Simulation summary

compound & space group & system & method & remark & result & experimental value \\
\hline
ordered Ga$_{2}$Ge$_{0.5}$Si$_{0.5}$Te$_{2}$ & P3m1, No. 156 & - & r²SCAN+rVV10 & - & bulk modulus B 31 GPa & - \\
TiSr$_{2}$GeO$_{6}$ & P4/mmm, No. 123 & (112)-oriented surface & DFT (r2SCAN) & - & surface energy per unit area 1.20 J/m² & - \\
Mg$_{6}$SiO$_{8}$ & Fm-3m, No. 225 & - & DFT (r2SCAN) & - & volumetric mass density 3.50 g cm⁻³; ΔE vs. competing phases 45 meV per atom; atomization energy per atom 5.49 eV/atom & - \\
Al$_{12}$Ti & Cmmm, No. 65 & - & DFT (r2SCAN) & - & shear modulus of elasticity 53 GPa; Young's modulus (Y) 135 GPa & - \\
ZnHg$_{3}$BaTe$_{5}$ & P2$_{1}$2$_{1}$2$_{1}$, No. 19 & - & hybrid DFT (HSE06) & - & calculated energy gap 0.85 eV & - \\
Hf$_{5}$Al$_{2}$N$_{3}$ & R-3m, No. 166 & - & DFT (r2SCAN) & - & average volume per atom 14.8 A^3/atom & - \\
ordered Mg$_{0.5}$Zn$_{0.5}$GaAlTeSe$_{3}$ & P1, No. 1 & - & r²SCAN+rVV10 & - & bulk modulus B 41 GPa & - \\
Zn$_{3}$Ge$_{5}$Te$_{9}$ & P3m1, No. 156 & - & r²SCAN+rVV10 & - & E$_{f}$ -0.16 eV/atom & - \\
Ta$_{4}$Hf$_{2}$LuN$_{8}$ & Cmcm, No. 63 & - & DFT (r2SCAN) & - & E$_{f}$ -1.49 eV/atom & - \\
Pt4Ag4Ga & C2/m & - & revTPSS & - & E$_{f}$ -0.16 eV/atom & - \\
YLaI$_{4}$Br$_{2}$ & C2, No. 5 & - & an estimate of Ce³⁺'s light (r²SCAN+U ΔSCF and a learned potential's force constants) & - & predicted Stokes shift ΔS of the Ce³⁺ activator 0.12 eV; estimated FWHM of each of the two Ce³⁺ emission bands at room temperature 130 meV & - \\
MgIrSn & F-43m & - & DFT (r2SCAN) & - & average volume per atom 20.2 A^3/atom & - \\
WV & Pm-3m, No. 221 & - & DFT (r2SCAN) & - & E$_{f}$ -0.08 eV/atom & - \\
Sr9Ta5TeO24 & P1 & - & hybrid DFT (HSE06) & - & calculated minimum direct band gap 3.99 eV; volumetric mass density 5.99 g cm⁻³ & - \\
Ni3In2Si3O12 & Pnma & - & hybrid DFT (HSE06) & - & calculated energy gap 4.60 eV & - \\
Al$_{4}$BeAs$_{4}$Te & Imm2, No. 44 & - & DFT (r2SCAN) & - & volumetric mass density 3.96 g cm⁻³; ΔE vs. competing phases 18 meV per atom; atomization energy per atom 3.77 eV/atom & - \\
AgSbO$_{3}$ & Pnn2, No. 34 & - & hybrid DFT (HSE06) & - & calculated energy gap 2.21 eV & AgSbO3 (phase not stated): band gap = 2.58 eV \\
Sc$_{3}$AsTe & P4/nmm, No. 129 & - & DFT (r2SCAN) & - & volumetric mass density 5.06 g cm⁻³; ΔE vs. competing phases 56 meV per atom; atomization energy per atom 4.63 eV/atom; Fermi-level density of states 0.59 per eV per atom & - \\
CaYSiBO6 & Cm & - & DFT (r2SCAN) & - & bulk modulus B 122 GPa & - \\
La3Ir3O11 & Pn-3 & - & DFT (r2SCAN) & the magnetic order is undecided & net magnetic moment μ 0.00 μB per atom & - \\
tetragonal Cs$_{2}$ZnGeTe$_{4}$ & I$\bar{4}$2m & - & r²SCAN+rVV10 & - & average volume per atom 36.4 A^3/atom & - \\
RbSc8Cl8 & R-3m & - & DFT-PBEsol & the magnetic order is undecided & net magnetic moment μ 0.25 μB per atom & - \\
Th$_{4}$Ge$_{3}$Bi & Pm-3m, No. 221 & - & r²SCAN+rVV10 & - & average volume per atom 29.6 A^3/atom & - \\
Sn2SiS4 & P21/c & - & r²SCAN+rVV10 & - & average volume per atom 24.9 A^3/atom & - \\